First-principles data

We ran HSEsol on monoclinic AuCuO [P21/m] ((100)-plane biaxial strain: -0.5%) and found that its calculated minimum direct band gap is 1.433 eV. When Mg2AsBiO6 [R3] is calculated with HSEsol, the calculated minimum direct band gap is 4.005 eV and the directional harmonic mean hole mass ⟨1/mh*⟩⁻¹ is 2.073 m_e. When Y4GaInN6 [C2/m] is calculated with PBE0, the calculated minimum direct band gap is 3.214 eV. When monoclinic ordered Cd0.5Hg0.5S0.75Se0.25 [Pm] ((010)-plane biaxial strain: -0.75%) is calculated with rSCAN, the calculated minimum direct band gap is 0.400 eV. We ran evGW@r2SCAN on triclinic C10H16N2O2 [P-1] (P = 0.5 GPa) and found that its calculated minimum direct band gap is 6.048 eV. When ullmannite-type IrBiSe (under uniaxial strain of -1.6% in the [111] direction) is calculated with DFT-HSE06, the calculated minimum direct band gap is 1.621 eV, the ΔE vs. the undeformed cell is 3.189 meV atom⁻¹ and the σ_uniaxial (tensile > 0) is -2.968 GPa. When tetragonal Cd5OTe4 [I-4m2] is calculated with evGW0@PBEsol, the calculated minimum direct band gap is 1.057 eV. We ran TASK on anti-ReO3 tricopper nitride ((110)-plane biaxial strain: +1.6%) and found that its calculated minimum direct band gap is 0.756 eV. When Cu3N (cubic anti-ReO3, Pm-3m) is measured, the smallest direct gap is 1.68 eV (film, 300 K, FTIR transmission and reflection). We ran DFT-r2SCAN on rhombohedral CsKInBi [R3m] (P = 1 GPa) and found that its calculated minimum direct band gap is 0.944 eV. When monoclinic aluminum orthotantalate [P21/c] is calculated with MS0, the calculated minimum direct band gap is 4.168 eV. When orthorhombic ordered W0.75Mo0.25O3 [Pmm2] ((010)-plane biaxial strain: +0.5%) is calculated with HSE06@PBE, the calculated minimum direct band gap is 1.994 eV. We ran DFT-HSE06 on rhombohedral TlGaF6 [R-3] ((0001)-plane biaxial strain: -1.5%) and found that its calculated minimum direct band gap is 4.992 eV, its ΔE vs. the undeformed cell is 1.070 meV atom⁻¹ and its mean in-plane normal stress in the tension-positive convention is -0.382 GPa. When tetragonal GeH8 [I-4m2] (P = 1 GPa) is calculated with GW (G₀W₀@HSE06), the calculated minimum direct band gap is 10.45 eV. When triclinic C4H12F4O2Se2Sn2 [P-1] (P = 0.5 GPa) is calculated with DD-r2SCANH, the calculated minimum direct band gap is 6.526 eV. When trigonal CsAlAsH [P3m1] ((0001)-plane biaxial strain: +2.4%) is calculated with DD-r2SCANH, the calculated minimum direct band gap is 2.859 eV. We ran DSH on trigonal NaLi2IrH6 [P-3m1] and found that its calculated minimum direct band gap is 6.196 eV. We ran DFT-HSE06 on orthorhombic K2PdSe2 [Cmc21] and found that its calculated minimum direct band gap is 2.415 eV. We ran DFT-r2SCAN on orthorhombic ordered Ga0.8Al0.2As0.4Sb0.6 [Imm2] ((100)-plane biaxial strain: +2%) and found that its calculated minimum direct band gap is 0.164 eV. When orthorhombic Ca2CdPBi [Cmc21] (ε = -2.25% along [100], all other strain components zero) is calculated with DFT-HSE06, the calculated minimum direct band gap is 0.708 eV, the ΔE vs. the undeformed cell is 4.782 meV atom⁻¹ and the σ_uniaxial (tensile > 0) is -2.380 GPa. We ran DFT-HSE06 on rhombohedral Ag3SnF7 [R3m] and found that its calculated minimum direct band gap is 2.683 eV and its optical transition energy (median) is 11.57 eV. When rhombohedral Ba3Ga2O6 [R-3c] is calculated with r2SCAN+rVV10, the calculated minimum direct band gap is 3.198 eV. We ran GLLB-SC on orthorhombic Na2SiSe3 [Cmc21] ((001)-plane biaxial strain: +1%) and found that its calculated minimum direct band gap is 4.404 eV. We ran DFT-r2SCAN on Ga3InAlN5 [R3m] and found that its calculated minimum direct band gap is 2.093 eV. When K2GeBr4 [I4/mmm] is calculated with DFT-PBEsol, the calculated minimum direct band gap is 0.991 eV. We ran DFT-PBEsol on orthorhombic ordered Ga0.8Al0.2As0.6Sb0.4 [Imm2] ((100)-plane biaxial strain: -0.75%) and found that its calculated minimum direct band gap is 0.188 eV. When ZrTi3O8 [Pm] (-1.2% uniaxial strain along [010]) is calculated with r2SCAN+rVV10, the calculated minimum direct band gap is 3.119 eV. We ran DFT-PBEsol on a nanosheet of ordered NaBr0.5I0.5 (in the unit cell of Ag2BrI) and found that its calculated minimum direct band gap is 3.137 eV. When 8H-carborundum [P63mc] ([11-20]–[1-100] shear strain: +1.8%) is calculated with CAM-B3LYP, the calculated minimum direct band gap is 7.114 eV and the optical transition energy (median) is 12.07 eV. In experiments on unstrained SiC (cubic, F-43m), the smallest direct gap is 6.0 eV (300 K). We ran B3LYP on rhombohedral Mo3S5Se [R3] and found that its calculated minimum direct band gap is 1.554 eV. When tetragonal Sn2TiO4 [P42/mbc] (under uniaxial strain of +3% in the [110] direction) is calculated with DFT-HSE06, the calculated minimum direct band gap is 2.069 eV. As measured, unstrained Sn2TiO4 (P42/mbc) has a band gap of 1.5 eV (powder, surface photovoltage spectroscopy). When C20H16Cl4Cu4N4 [P-1] is calculated with DD-RSH-CAM, the calculated minimum direct band gap is 4.724 eV. When monoclinic C4H5ClN2O4 [P21/c] (P = 1.5 GPa) is calculated with HSE06+D3, the calculated minimum direct band gap is 4.817 eV.